Simulation summary

tetragonal Ge1 Si2 Sn1 [P-4m2]; r2SCAN; volume: 24.2 Å³/atom
Au5Ag2 [R-3m], -1.5% biaxial strain in the (0001) plane; PBE; volume: 17.6 Å³/atom
Na2KScF6 [Fm-3m]; r2SCAN; volume: 17.4 Å³/atom
orthorhombic Co1 Fe1 Mn1 Ni1 [Pmm2], uniaxially strained by +0.8% along [100]; PBEsol; density of states within about 0.4 eV of the Fermi level: 1.245 states/eV per atom; largest spin moment on one atom: 2.365 μB; energy relative to the unstrained cell: 0.542 meV/atom; uniaxial stress, positive in tension: 2.226 GPa
orthorhombic B2 C2 Cd1 Mg1 [Pmm2]; LDA; calculated band gap: 0.00 eV
hexagonal Al2 Eu1 Fe3 [P6/mmm]; PBE+U; net moment: 0.18 μB/atom
3C-SiC; HSE03; calculated band gap: 2.04 eV; vs measured: band gap 2.4 eV (cubic 3C zincblende)
BiP [R3m]; HSE06; calculated smallest direct gap: 0.442 eV
LaCeH6 [R-3m], +3% biaxial strain in the (11-20) plane; PBE; lattice constant c: 19.66 Å; density: 5.428 g/cm³; mean distance to the nearest neighbour: 2.380 Å; shortest distance from Ce to its first shell of neighbours: 2.384 Å; longest distance from Ce to its first shell of neighbours: 2.438 Å; strain normal to the (11-20) plane: -1.257 %
rhombohedral Al1 Ga2 O6 Sc1 [R3]; PBEsol; energy of formation: -2.64 eV/atom
trigonal Se [P3221], -1.6% biaxial strain in the (10-10) plane; PBEsol+D3(BJ); volume: 22.1 Å³/atom; vs measured: unstrained Se (P3121): volume 27.26 Å³/atom (diffraction)
hexagonal N1 V1 [P63/mmc]; GFN1-xTB (tight binding); lowest optical phonon at the zone centre (negative if imaginary): 192.3 cm⁻¹
trigonal Cd5 O6 Sn1 [P31m]; PBE+U; density of states within about 0.4 eV of the Fermi level: 0.106 states/eV per atom
orthorhombic O5 Ru1 W1 [Amm2], biaxial ε∥ = +2.25%, (010) plane; PBE; density of states within about 0.2 eV of the Fermi level: 0.304 states/eV per atom
GdGa3O6 [Cm], +2.4% biaxial strain in the (001) plane; MACE-MPA-0+D3(BJ) (machine-learned potential); energy relative to the unstrained cell: 10.13 meV/atom; mean in-plane stress, positive in tension: 5.404 GPa
trigonal Br1 Cu1 P1 Sb1 [P3m1]; optB88-vdW; calculated smallest direct gap: 0.623 eV
tetragonal SrC2 [I4/mmm], +2% uniaxial strain along [001]; PBEsol; calculated band gap: 1.42 eV
orthorhombic Al1 H1 O2 [Cmc21], biaxial ε∥ = +0.8%, (010) plane; PBE+D3(BJ) (remark: without LO-TO splitting); top optical phonon: 3071 cm-1; vs measured: unstrained Al1 H1 O2 (boehmite, orthorhombic, Cmc21): highest zone-centre phonon 3290 cm⁻¹ (powder, 300 K, FTIR)
WMo3S8 [Pmm2], +2.4% biaxial strain in the (001) plane; PBE+D3(BJ); calculated band gap: 0.90 eV
Ge3Si5C4 [Pm], -0.8% biaxial strain in the (100) plane; PET-OMAD-S (machine-learned potential); energy relative to the unstrained cell: 1.081 meV/atom; mean in-plane stress, positive in tension: -1.676 GPa
orthorhombic InS, shear strain of +4.5% between the [100] and [001] directions; SevenNet-0 (machine-learned potential) (remark: doubtful: it relaxed to a cell whose proportions differ from the given one's by over 8%; without LO-TO splitting); top optical phonon: 279 cm-1; vs measured: unstrained InS (Pnnm): highest zone-centre phonon 317.6 cm⁻¹ (single crystal, 300 K, Raman scattering)
orthorhombic Al8 Ta1 Ti3 [Imm2], biaxial ε∥ = +2%, (010) plane; PBE; density of states within about 0.4 eV of the Fermi level: 0.486 states/eV per atom
tetragonal O5 Ti1 W1 [I4mm], under 1.5 GPa; LDA; lattice constant a: 5.095 Å; lattice constant c: 9.117 Å; density: 4.374 g/cm³; shortest distance from Ti to its first shell of neighbours: 1.839 Å; longest distance from Ti to its first shell of neighbours: 1.867 Å; change in volume: -1.055 %
rhombohedral Al2 B1 Ga1 In1 N5 [R3m]; optB88-vdW; calculated band gap: 1.14 eV